Simulation summary

| crystal | space group | case | experimental value | theory | remark | result |
|---|---|---|---|---|---|---|
| ordered In0.5Ga0.5S0.25Se0.75 | Cm | - | - | PBE+D3 | - | electron effective mass 0.09 electron masses |
| MnCoAl2 | - | (110) slab, ≈8 Å thick, Al → Ga substitution at the outermost Al sites | - | GGA-PBEsol | - | density of states within about 0.2 eV of the Fermi level 0.809 states/eV per atom; spin polarisation near the Fermi level -10.67 %; largest spin moment on one atom 2.917 μB |
| MgIn2Sn | Cmmm | - | - | PET-OMat-S (machine-learned potential) | - | formation energy -0.06 eV per atom |
| ordered Al0.875In0.125N | P3m1 | - | - | GGA-PBE | - | energy of mixing from InN and AlN in the P63mc structure 37.55 meV/atom |
| Ge | - | - | volume = 22.63 Å³/atom (diffraction) | LAK | - | volume 24.3 Å³ per atom |
| GaTe | R3m | 2D form, 3L | - | PBE+D3(BJ) | - | cleavage energy 0.33 J/m² |
| FeAlF5(100) slab | Immm | 3.6 Å thick film | - | vdW-DF-C09 | - | electron affinity 5.04 eV |
| MnCo(11-20) slab | P-6m2 | 7.3 Å thick film | - | GGA-PBEsol | doubtful | work function 4.54 eV |
| Sn2Ge2HfSi3O16 | Pmm2 | - | - | GGA-PBEsol | - | volume 9.9 Å³ per atom |
| CdZn5S3Se3 | P3m1 | - | - | MACE-MPA-0 (machine-learned potential) | - | elastic constant C44 19.17 GPa; Poisson's ratio (Hill average) 0.314 |
| NiTi | P21/m | Ag substituting for Ni, under -1.5% of biaxial strain in the (010) plane, 25% Ag | - | r²SCAN | - | density of states within about 0.4 eV of the Fermi level 0.961 states/eV per atom |
| Y3BiCl12 | Im-3m | - | - | GGA-PBEsol | - | volume 36.4 Å³ per atom |